Computed values

Crystal & Symmetry & System & Functional & Remark & Computed VBM–CBM gap [eV] & experiment \\
\hline
fluorite-type SrCl2 & Fm-3m & - & HSE06@PBE & - & 6.71 & band gap 7.5 eV \\
PtS & P42/mmc & at 3 GPa & GFN1-xTB (tight binding) & doubtful: it relaxed to a cell whose proportions differ from the given one's by over 8% & 0.00 & PtS (P42/mmc) at ambient pressure: band gap 1.4 eV (powder, diffuse reflectance) \\
rhombohedral GaAlO$_3$ & R3m & (0001)-plane biaxial strain: +1.5%, cell clamped out of plane & HSE06@PBE & - & 3.43 & GaAlO3 (alloy, R-3c): band gap 6.45 eV (film, XPS energy-loss onset) \\
rock-salt ZrC & Fm-3m & +3% uniaxial strain along [110], other dimensions held & DFT (PBE) & - & 0.00 & - \\
B32 LiZn & - & [001]–[110] shear strain: +5.4% & optB88-vdW & - & 0.00 & - \\
zinc-blende AlP & F-43m & - & WC & - & 1.45 & band gap 2.45 eV (300 K, indirect absorption edge) \\
Ag2S & Pn-3m & - & HSE06@PBE & - & 2.66 & Ag2S (P21/c): band gap 1.14 eV \\
HfNiSi & F-43m & at 8 GPa & GW (G₀W₀@PBE) & - & 1.36 & - \\
cubic Li$_2$AuGe & F-43m & - & DFT (LDA) & - & 0.00 & - \\
trigonal BaSb$_2$O$_6$ & P-31m & same cell size and shape as SrSb$_2$O$_6$ & PBE0@PBE & - & 5.59 & - \\
rhombohedral MoVC$_2$ & R-3m & - & SCAN & - & 0.00 & - \\
trigonal InGaAsP$_3$ & P3m1 & - & DFT (PBEsol) & - & 0.00 & - \\